DFT results

Task: estimate the r²SCAN result for Cu$_3$B$_5$O$_9$ (P2$_1$2$_1$2$_1$).
Answer: volume 9 Å³/atom

Task: estimate the r²SCAN result for Li$_3$BaCaPN$_4$ (P2$_1$) (remark: without LO-TO splitting).
Answer: highest Γ-point phonon frequency 830 cm⁻¹

Task: estimate the a hybrid's calculation of manganese's light (HSE06 ΔSCF on r2SCAN+U's structure, scaled to measurement) result for SrTa$_2$O$_6$ (Pnma).
Answer: Mn²⁺ emission energy 2.13 eV

Q: What does r²SCAN give for the (11-21) surface of Fe3GaGe2 (P6/mmm)?
A: The surface energy per unit area is 1.6 J/m2.

Q: What does r²SCAN give for BaSc$_{31}$S$_{32}$ (Pm)?
A: The enthalpy of formation is -2.0 eV per atom.

Task: estimate the BEEF-vdW result for Li$_{12}$Pt$_9$Al$_{26}$Si (P$\bar{3}$m1).
Answer: volume 14 Å³/atom

Task: estimate the r²SCAN result for MgCrTi$_2$N$_4$ (I$\bar{4}$m2).
Answer: bulk modulus B 254 GPa

Q: What does HSE06 give for La$_2$Y$_2$O$_5$Se (P$\bar{3}$m1)?
A: The theoretical minimum direct band gap is 3.64 eV and the theoretical E$_{gap}$ with SO coupling is 3.21 eV.

Q: What does r2SCAN+rVV10 give for Lu$_2$HfSnS$_6$ (Fdd2)?
A: The net magnetization is 0.0 Bohr magnetons per atom.

Task: estimate the r²SCAN result for Ca3CdTe4O16 (P2).
Answer: theoretical VBM–CBM gap 2.7 eV

Task: estimate the r2SCANh result for Mg$_{15}$AlSi$_{15}$BAs$_{24}$P$_8$ (P1).
Answer: volume 22 Å³/atom

Q: What does r²SCAN give for PbAl$_2$O$_4$ (Pna2$_1$)?
A: The shear modulus is 27 GPa and the modulus of elasticity in tension is 67 GPa.

Q: What does PBEsol give for a (201)-oriented surface of PdPt$_3$Hg$_4$ (P4/mmm)?
A: The surface energy per unit area is 1.0 J/m2.

Task: estimate the r²SCAN result for Na2PtCuAl4Ge2 (P4mm).
Answer: volume 18 Å³/atom

Task: estimate the r²SCAN result for the (10-11) surface of Nb5GaGe3 (P63/mcm).
Answer: surface energy per unit area 1.9 J/m2

Q: What does r²SCAN give for NaSr$_5$GeSe$_5$ (Pm)?
A: The shear modulus is 22 GPa and the modulus of elasticity in tension is 55 GPa.

Task: estimate the r2SCAN+rVV10 result for CsRbBa$_3$IrTa$_3$O$_{13}$ (Cmcm).
Answer: enthalpy of formation -2.9 eV per atom

Task: estimate the r²SCAN result for Al$_2$Ti$_4$N$_3$ (P$\bar{3}$m1).
Answer: D$_{calc}$ 4.44 g/cm3, ΔE vs. competing phases 60 meV atom⁻¹, atomisation energy per atom 5.90 eV per atom and electronic DOS g(E$_F$) 0.40 per eV per atom

Q: What does r2SCAN+rVV10 give for Na$_2$PdPtIn (P2/m)?
A: The bulk modulus B is 53 GPa.

Q: What does r2SCAN+D4 give for Bi2Ge2S5 (P-3m1)?
A: The enthalpy of formation is -0.3 eV per atom.

Task: estimate the optB86b-vdW result for Ge8Se7S (Cc).
Answer: exfoliation energy 28.5 meV/Å²

Task: estimate the r2SCAN+rVV10 result for RbY$_{10}$O$_{10}$ (I4/mmm).
Answer: bulk modulus B 47 GPa

Task: estimate the GW (G0W0@r2SCAN) result for inverse perovskite Sr$_3$GeO (Pnma) (start: r²SCAN).
Answer: theoretical VBM–CBM gap 1.1 eV

Task: estimate the r²SCAN result for Ba$_3$GeO$_5$ (I4/mcm).
Answer: shear modulus 39 GPa and modulus of elasticity in tension 101 GPa

Task: estimate the r2SCAN+rVV10 result for Cu2HgSiSe3S (Cm).
Answer: shear modulus 26 GPa and modulus of elasticity in tension 70 GPa

Task: estimate the r²SCAN result for Ta$_3$Co$_4$Be$_7$B (Fm$\bar{3}$m).
Answer: enthalpy of formation -0.3 eV per atom

Q: What does r²SCAN give for Sr4UON4 (I4/m)?
A: The net magnetization is 0.0 Bohr magnetons per atom.

Q: What does r²SCAN give for Sr$_2$La$_4$Cu$_4$O$_{13}$ (Cmmm)?
A: The volume is 13 Å³/atom.

Task: estimate the r²SCAN result for a (011)-oriented surface of Pd$_6$Ge$_2$Bi (Pnma).
Answer: r2SCAN energy change on adsorption of H$_2$ without dissociation -0.30 eV

Task: estimate the r²SCAN result for Sc2Te2Se (Fddd).
Answer: shear modulus 28 GPa and modulus of elasticity in tension 70 GPa

Task: estimate the r2SCAN+U+rVV10 result for NiCrO4 (Cmcm).
Answer: enthalpy of formation -1.5 eV per atom

Q: What does HSEsol give for NaPt$_2$Au$_3$O$_6$ (C2/m)?
A: The theoretical VBM–CBM gap is 1.0 eV.